Simulation summary

Hf3ZrGe2 [Fmm2] by DFT (r2SCAN) -> unscreened plasma energy of free electrons 3.71 eV, least unscreened plasma energy over polarisations 2.81 eV, lowest plasmon 18.29 eV, sunlight absorbed by an opaque piece 48 %, daylight through a 10 nm film 28 %, width of hyperbolic range 0.00 eV
Au2 Li1 Zn2 [C2/m] by DFT (r2SCAN) -> resistivity times mean free path along worst axis 11.6 ×10⁻¹⁶ Ω m²
Au2 Pd2 Zn1 [C2/m] by DFT (r2SCAN) -> reflectance (450 nm) 52 %, reflectance (550 nm) 56 %, reflectance (633 nm) 60 %, reflectance (650 nm) 61 %
KMnF4 [P21/c] by r²SCAN+U -> mean Bader charge (K) 0.91 e, mean Bader charge (Mn) 2.04 e, mean Bader charge (F) -0.74 e
matsubaraite (Sr4Ti5Si4O22) [C2/m] by DFT (r2SCAN) -> electron effective mass 0.97 m_e
C1 O3 Yb1 [Pmmn] by DFT (r2SCAN) -> volume 10.5 Å³/atom
Ca3Zr3WN8 [R-3m] by DFT (r2SCAN) -> energy above hull 50 meV/atom, cohesive energy 6.12 eV/atom, density 5.64 g/cm³, formation energy with spin-orbit coupling -1.480 eV/atom
Al1 C1 Nb1 Ti1 [P-3m1] by DFT (r2SCAN) -> shear modulus 124 GPa, Young's modulus 297 GPa, Poisson ratio 0.20, density 5.25 g/cm³, hydrostatic bulk modulus 165 GPa, universal anisotropy index 0.04 [measured: Al1 C1 Nb1 Ti1 (alloy, P63/mmc): bulk modulus = 183 GPa (synchrotron XRD in diamond anvil cell)]